HSE06 hybrid DFT predicts that Pd₃K₂Te₄ (Fmmm) has a computed VBM–CBM gap of 0.72 eV.

GGA-PBEsol predicts that the neutral W vacancy (V_{W}) (next to 2 Ge and 8 Si) in MoW₃GeSi₇ (Imm2) (supercell size: 36 atoms, reference: pure elements) has an energy of formation of 2.86 eV.

GGA-PBEsol predicts that the neutral As vacancy (V_{As}) (site 1 of 2) in Al₃PAsSb (P3m1) (supercell size: 48 atoms, reference: pure elements) (remark: doubtful) has an energy of formation of 3.57 eV.

r²SCAN+D4 predicts that Ga substituting for In (site 1 of 4) in a sheet of In4Se3S (12.5% Ga) has an E_vac − E_VBM of 6.29 eV.

GGA-PBEsol gives a neutral Ni-on-Cu antisite defect (Ni_{Cu}) in Al₃CuNi₄ (P4/mmm) (32-site supercell) a N(E) within ~0.4 eV of EF of 0.562 states/eV per atom.

r²SCAN+D3(BJ) predicts that Pb₃In₄GeTe₄ (Pm) has an average bond length from Ge to its 4 closest atoms of 2.681 Å and an average bond length from Pb to its 4 closest atoms of 2.829 Å.

r²SCAN+rVV10 predicts that an In substitutional on Ge (In_{Ge}) in PbGeP₂O₈ (C2/c) (1 of 4 replaced) has a net μ_spin per cell of 0.993 Bohr magnetons and a largest local spin magnetic moment μ_spin of 0.097 Bohr magnetons.

TM gives a Mo substitutional on Ta (Mo_{Ta}) (site 5 of 7) in WTa₇C₄ (Pm) (1 of 14 replaced) (remark: doubtful: it includes the strain energy of another functional's geometry) a substitution energy of 0.86 eV.

MACE-MPA-0 (machine-learned potential) predicts that an Al substitutional on Fe (Al_{Fe}) (site 2 of 5) in NiCo₂Fe₅ (R3m) (1 of 20 replaced) has a substitution energy of -1.04 eV.

HLE17 gives a Ca substitutional on La (Ca_{La}) in TaLaBa₂O₆ (R-3) (1 of 4 replaced) a computed largest energy gap near the Fermi level of 3.388 eV and a computed HOMO-LUMO gap of 0.000 eV.

PBEsol+DMFT gives Ir₄RuMn (P2/m) a largest lasting magnetic moment of any d shell in the paramagnetic regime of 1.850 Bohr magnetons, a largest unscreened (instantaneous) d-shell local moment of 2.671 Bohr magnetons and a QP mass enhancement of 2.216.

r2SCAN meta-GGA predicts that Al substituting for Ni (site 5 of 5) in CoNi5 (Amm2) (1 in 30) (remark: doubtful) has a net μ_spin per cell of 31.13 Bohr magnetons.

GGA-PBEsol gives corundum-type V2O3 (R-3c) a N(E) within ~0.4 eV of EF of 0.486 states/eV per atom, an electron spin polarization in an energy window around EF of 29.84 % and a largest local spin magnetic moment μ_spin of 0.816 Bohr magnetons. Experimentally, V2O3 (R-3c) has an ordered moment of 1.2 μB (for V).

DD-r²SCANH predicts that a Lu substitutional on Ag (Lu_{Ag}) in monoclinic Ag₂CO₃ (1 of 12 replaced) has a computed largest energy gap near the Fermi level of 2.096 eV and a computed HOMO-LUMO gap of 2.096 eV. In the lab, undoped Ag2CO3 (monoclinic, P21/m) shows a band gap of 2.5 eV.

OFR2 gives a Nb substitutional on Mo (Nb_{Mo}) in Ni₅Mo (F-43m) (1 of 4 replaced) (remark: doubtful: it includes the strain energy of another functional's geometry) a substitution energy of -1.43 eV.

r2SCAN meta-GGA predicts that Ti₂Se₃ (0 1 0) (P2₁/m) (t_film = 8.8 Å) has a N(E) within ~0.2 eV of EF of 0.516 states/eV per atom.

r2SCAN meta-GGA predicts that the neutral Cr vacancy (V_{Cr}) (site 2 of 2) in Cr₂MnGeSe₆ (R3) (30-site supercell) has a N(E) within ~0.4 eV of EF of 0.373 states/eV per atom, an electron spin polarization in an energy window around EF of 45.87 %, a net μ_spin per cell of 25.72 Bohr magnetons and a largest local spin magnetic moment μ_spin of 4.039 Bohr magnetons.

GGA-PBEsol predicts that AlAu₄ (I4/m) has a mean atomic volume of 16.5 Å³/atom. In experiments on AlAu4 (P213), the volume is 16.59 Å³/atom (diffraction).

HSE12s predicts that Cr₂Zr₃N₅ (C2/m) has a total magnetic moment per atom of 0.44 Bohr magnetons per atom.

r2SCAN meta-GGA predicts that a neutral Ir-on-Pd antisite defect (Ir_{Pd}) (site 1 of 2) in Pd₃Ir (I4/mmm) (32-site supercell) has a mean outward displacement of first-shell atoms from the defect site of -0.021 Å and a maximum host-atom displacement of 0.069 Å.

BLYP predicts that Bi substituting for Ni in Cs2Ni3S4 (P63/mmc) (1 in 12) (remark: doubtful: the moment doesn't fit the electron count, so bands are partly filled on this k-mesh) has a net μ_spin per cell of 0.608 Bohr magnetons and a largest local spin magnetic moment μ_spin of 0.178 Bohr magnetons.

GGA-PBEsol predicts that Hg substituting for Au in K3NaAu2Sb2 (Pm) (1 in 8) (remark: doubtful) has a substitution energy of 0.60 eV.

GGA-PBEsol gives a Hf substitutional on Ti (Hf_{Ti}) (11-fold site) in MnTiGe (Ima2) (1 of 12 replaced) a unit-cell parameter a of 7.187 Å, a b-axis lattice constant of 10.92 Å, a cell parameter along the c axis of 6.351 Å, an average distance from the impurity site to the 11 nearest atoms of 2.744 Å and a volumetric strain based on volume per atom of 1.023 %.

r2SCAN meta-GGA predicts that a neutral Pd-on-Ag antisite in ScPd2AgGa2 (P-3m1) (36-atom cell, from the pure elements) has an energy of formation of -1.11 eV.

HSE06 hybrid DFT predicts that a neutral Si-on-Sn antisite defect (Si_{Sn}) in SnGe₁₀Si (P3m1) (supercell size: 48 atoms, reference: pure elements) (remark: doubtful: it includes the strain energy of another functional's geometry) has an energy of formation of -0.39 eV.

rev-vdW-DF2 gives a Br substitutional on S (Br_{S}) (3-fold site) in stibnite Sb₂S₃ (Pnma) (1 of 24 replaced) (remark: doubtful: it includes the strain energy of another functional's geometry) a substitution energy of -0.03 eV.

GGA-PBEsol predicts that CoMo₄Nb₅ (1 1 0) (P4/mmm) (t_film = 6.8 Å) has a N(E) within ~0.2 eV of EF of 1.117 states/eV per atom, an electron spin polarization in an energy window around EF of 0.13 % and a largest local spin magnetic moment μ_spin of 1.100 Bohr magnetons.

HSE06 hybrid DFT gives P substituting for O in alpha-cristobalite GeO2 (P41212) (1 in 16) a computed largest energy gap near the Fermi level of 2.729 eV, a computed HOMO-LUMO gap of 2.729 eV, a net μ_spin per cell of 1 Bohr magnetons and a largest local spin magnetic moment μ_spin of 0.489 Bohr magnetons. Measurements on undoped GeO2 (rutile, P42/mnm) find a band gap of 4.68 eV.

HSE06 hybrid DFT predicts that a (010) slab of Ga₄PdPtSc₂ (thickness ≈ 8 Å, indices referred to the ordered cell, In substituted for the outermost Ga) has a vacuum work function of 4.39 eV.

HISS gives WSi5C5N (P1) (far pair) (remark: doubtful: it includes the strain energy of another functional's geometry) an energy of the pair relative to the two isolated defects of -0.039 eV.

SevenNet-l3i5 (machine-learned potential) predicts that a neutral Hf-on-Ir antisite defect (Hf_{Ir}) in Ga₂Co₂Ir₂FeHf (P-4m2) (supercell size: 32 atoms, reference: pure elements) has an energy of formation of 1.46 eV.

HSE03 gives the (110) surface of Y8FeGa2 (C2/m) (9.5 Å film) a N(E) within ~0.2 eV of EF of 0.973 states/eV per atom.